DFT results

* YInF6 (space group Fm-3m): PBEsol (remark: without LO-TO splitting) highest zone-center phonon 607 cm-1
* Nb2Si (space group I4/mcm): r²SCAN (remark: without LO-TO splitting) highest zone-center phonon 420 cm-1
* SrLaAg2Ga2 (space group P-3m1), -1.2% uniaxial strain along [11-20]: HSE06 (remark: doubtful: it relaxed to a cell whose proportions differ from the given one's by over 8%; without LO-TO splitting) highest zone-center phonon 156 cm-1
* ZrSi2O6 (space group P-31m): PBEsol (remark: without LO-TO splitting) highest zone-center phonon 810 cm-1
* LN-type zinc metatitanate: PBEsol (remark: without LO-TO splitting) highest zone-center phonon 767 cm-1
* CdRh2In (space group Fm-3m): r²SCAN (remark: without LO-TO splitting) highest zone-center phonon 189 cm-1
* ordered Sr0.5Ca0.5Br (space group R-3m): PET-MAD-S 1.6 (machine-learned potential) (remark: without LO-TO splitting) highest zone-center phonon 143 cm-1
* rhombohedral lanthanum gallium oxide (space group R-3c), +3.6% biaxial strain in the (0001) plane, other dimensions held: r²SCAN (remark: without LO-TO splitting) highest zone-center phonon 625 cm-1
* BFCl2 (space group Cmcm), at 6 GPa: HSE06+D3 (remark: without LO-TO splitting) highest zone-center phonon 1275 cm-1
* 4H-ZnS (space group P63mc): PBEsol (remark: without LO-TO splitting) highest zone-center phonon 338 cm-1 [lab value: ZnS (F-43m): highest zone-centre phonon 277 cm⁻¹ (Raman scattering at room temperature)]
* calcium chromate(VI) (space group I4_1/amd), at 2.5 GPa: PET-OMAD-S (machine-learned potential) (remark: without LO-TO splitting) highest zone-center phonon 939 cm-1
* Na2CdCl2Br2 (space group I4/mmm): HSE06 (remark: without LO-TO splitting) highest zone-center phonon 251 cm-1